Calculated properties

At the HSE06 level, Ta4Nb4MnFe (space group Cmmm, #65) (under uniaxial strain of +1.6% in the [010] direction) shows a volume of 16.5 Å³/atom.
At the GW (G0W0@PBEsol) level, Au2S (digold sulfide) (space group Pn-3m, #224) (under 2 GPa pressure) shows a calculated smallest valence-to-conduction band gap at the same k-point of 2.696 eV.
According to HSE06, Ti2VC3 (space group P4/mmm, #123) has a calculated bandgap energy of 0.00 eV.
At the PBEsol level, FeCo2Pb (space group Fm-3m, #225) shows a magnetic moment per atom of 1.41 μB/atom.
According to r2SCAN, NiIr5 (space group P-6m2, #187) has a phonon resistivity ρph perpendicular to c at T = 300 K of 13.45 micro-ohm cm, a phonon-limited resistivity along the c axis at 300 K of 16.50 micro-ohm cm, an electron-phonon coupling constant λ of 0.517 and a mean free path of electrons at 300 K of 4.242 nm.
According to PBEsol, Pd3Cd (space group Pm-3m, #221) has a wavenumber of the lowest-lying optical phonon at the Brillouin zone centre (negative if imaginary) of 135.8 1/cm.
According to PET-MAD-S 1.6 (machine-learned potential), NbMo2RuN4 (space group P3m1, #156) has a bulk elastic modulus of 275 GPa.
According to PET-OMAD-S (machine-learned potential), LaAuGa6 (space group P4/mmm, #123) (under 15 GPa pressure) has a wavenumber of the lowest-lying optical phonon at the Brillouin zone centre (negative if imaginary) of 20.95 1/cm.
According to PBEsol, paramontroseite vanadium(IV) oxide ([001], [100] shear strain component = +1.8%) has a calculated bandgap energy of 0.00 eV. As measured, unstrained VO2 (P21/c) has a band gap of 0.7 eV (300 K).
At the r2SCAN+rVV10 level, CaZn7S5Se3 (space group P3m1, #156) shows a volume of 21.6 Å³/atom.
At the MACE-MPA-0 (machine-learned potential) level, In2Ga2Al2SbAs5 (space group P1) shows a polycrystalline shear modulus in the Voigt-Reuss-Hill approximation of 26.68 GPa, a Young's modulus E in the Hill approximation of 69.42 GPa, a maximum zone-centre phonon frequency ω_max of the modelled cell of 330.4 1/cm, an InGaAlAs3–InGaAlSb3 mixing energy (Cc endmembers as reference) of 6.857 meV per atom, a VRH Poisson's ratio of 0.301 and a hardness (Vickers, empirical estimate) of 4.029 GPa.
At the HSE12 level, D0a TiCu3 shows a volume of 12.9 Å³/atom.
According to HSE06, HCdOF (space group Pnma) has a density of 5.016 g/cm³, a mean distance to the closest neighbouring atom of 1.511 angstrom, a length of lattice vector a of 11.22 angstrom, a length of lattice vector b of 3.508 angstrom, a lattice constant c of 4.993 angstrom and an average nearest-neighbor distance at the 6-coordinate Cd site of 2.291 angstrom.
According to r2SCAN, BaZrSi2O7 (space group C2) has an εs of 13.3.
According to HSE06, Sc2AlN3 (space group C2/m, #12) ([010], [100] shear strain component = +0.75%) has a calculated smallest valence-to-conduction band gap at the same k-point of 2.421 eV, an E_strained − E_unstrained of 0.259 meV per atom and a shear stress of 1.071 GPa.
At the HISS level, Ca4As2HI (space group R-3m, #166) shows a calculated smallest valence-to-conduction band gap at the same k-point of 2.814 eV.
At the GLLB-SC level, HfTi2GeC4 (space group P3m1, #156) shows a conduction-band effective mass of 0.60 mₑ.
According to PET-OMAD-S (machine-learned potential), Ba2CuO2F (space group R-3m, #166) has a bulk elastic modulus of 52 GPa.
At the PET-OMat-S (machine-learned potential) level, CuNbAl2 (space group P4/mmm, #123) shows an elastic stiffness constant C44 of 91.84 GPa, a VRH Poisson's ratio of 0.240, a speed of sound (longitudinal, polycrystalline) of 6.512 km/s, a transverse elastic wave velocity in the polycrystal of 3.808 km/s and a Debye temperature (elastic) of 509.0 K.
According to PBEsol, PdPt3Ag2S6 (space group C2/m) has a polycrystalline shear modulus in the Voigt-Reuss-Hill approximation of 23.68 GPa, a Young's modulus E in the Hill approximation of 64.25 GPa, a maximum zone-centre phonon frequency ω_max of the modelled cell of 358.1 1/cm, a Pd2AgS3–Pt2AgS3 mixing energy (P-3m1 endmembers as reference) of -2.758 meV per atom, a VRH Poisson's ratio of 0.356 and a speed of sound (longitudinal, polycrystalline) of 3.535 km/s.
At the r2SCAN level, CsRbH4N2 (space group Pm) (-3% biaxial strain in the (001) plane) shows a wavenumber of the lowest-lying optical phonon at the Brillouin zone centre (negative if imaginary) of 40.70 1/cm, an orientationally averaged electronic relative permittivity εr,∞ of 2.734 and a polarization-averaged long-wavelength refractive index of 1.653.
According to PET-OMat-S (machine-learned potential), GdCuO2 (space group P6_3/mmc, #194) (remark: without LO-TO splitting) has a highest-frequency Γ mode without LO–TO splitting of 698 1/cm.
At the PBEsol level, W2IrPt (space group Pmmm, #47) shows a bulk elastic modulus of 342 GPa.
At the r2SCAN level, NiWO4 (space group P2/c) (+0.75% biaxial strain in the (010) plane) (remark: not the ground state) shows a magnetic moment per atom of 0.33 μB/atom.
At the optB86b-vdW level, Cd4SnGeO8 (space group C2/m) (remark: doubtful: it includes the strain energy of another functional's geometry) shows a ΔEf of -1.45 eV per atom.
According to PET-OMAD-S (machine-learned potential), BaBeSbH (space group P3m1, #156) has a volume of 20.5 Å³/atom.
At the optB88-vdW level, YScAs (space group P4/nmm, #129) shows a volume of 22.3 Å³/atom.
At the PBEsol level, Ca2NiAuIn4 (space group Amm2, #38) shows a bulk elastic modulus of 66 GPa.
According to HSE06+D3(BJ), TeO2 (tellurium(IV) oxide) (space group Pmc2_1, #26) has a calculated bandgap energy of 4.64 eV. Experiment gives TeO2 (α, P41212) an optical gap of 3.75 eV.
At the PET-OMat-S (machine-learned potential) level, CuCrSe2 (copper chromium diselenide) (space group R3m, #160) shows a volume of 19.3 Å³/atom. Experiment gives it a volume of 18.89 Å³/atom (diffraction).
According to HSE06, MgZn2O3 (space group P3m1, #156) ((0001)-plane biaxial strain: +1%) has a calculated bandgap energy of 2.82 eV. As measured, MgZn2O3 (alloy, P63mc) has a band gap of 3.99 eV (film, optical transmission).
According to HSE06, In3AlPAs3 (space group R3m) has a length of lattice vector a of 4.205 angstrom, a lattice constant c of 41.26 angstrom, a density of 4.945 g/cm³, a mean distance to the closest neighbouring atom of 2.541 angstrom, a min. In–1NN distance of 2.552 angstrom and a d_max from In to its first coordination shell of 2.650 angstrom.